DFT results

Task: estimate the GGA-PBEsol result for YTiO (P4/nmm).
Answer: volume 15.0 Å³/atom

Task: estimate the DFT-LDA result for Ti2HgCl4 (C2/m) (at 2 GPa).
Answer: volume 20.8 Å³/atom

Task: estimate the r²SCAN result for AgCo2Al3 (P4/mmm).
Answer: volume 12.9 Å³/atom

Q: What does r²SCAN give for TaNi5 (F-43m)?
A: The volume is 11.5 Å³/atom.

Task: estimate the SCAN result for Y2Hf2GeSi (P4mm).
Answer: volume 22.3 Å³/atom

Q: What does HSE06+D3(BJ) give for LiSeO3F (C2/m)?
A: The volume is 13.6 Å³/atom.

Q: What does r²SCAN give for Hf2SiGe (Pmn21)?
A: The volume is 17.5 Å³/atom.

Task: estimate the r²SCAN result for LiBrF2 (R-3m).
Answer: volume 15.0 Å³/atom

Q: What does HSE give for CaAl2Se4 (I-4)?
A: The volume is 27.0 Å³/atom.

Task: estimate the r²SCAN result for Ba2CuO2F (R-3m).
Answer: volume 21.5 Å³/atom

Q: What does vdW-DF3-opt1 give for Ca3GaN (Pm-3m)?
A: The volume is 22.2 Å³/atom.

Task: estimate the DFT-LDA result for Ca8SnGeP2 (I4/mmm).
Answer: volume 28.3 Å³/atom

Q: What does DFT-LDA give for TiMoSi (P4/nmm)?
A: The volume is 14.8 Å³/atom.

Q: What does rVV10 give for bismuth sulfide (Bi2S3) (P21/c) (remark: doubtful: it relaxed to a cell whose proportions differ from the given one's by over 8%)?
A: The volume is 26.4 Å³/atom.
When Bi2S3 (Pnma) is measured, the volume is 25.36 Å³/atom (diffraction).

Task: estimate the SCAN+rVV10 result for CdZnSi2Sb4 (I-4).
Answer: volume 28.3 Å³/atom

Task: estimate the GGA-PBEsol result for MoNb2N3 (P63/mmc).
Answer: volume 10.2 Å³/atom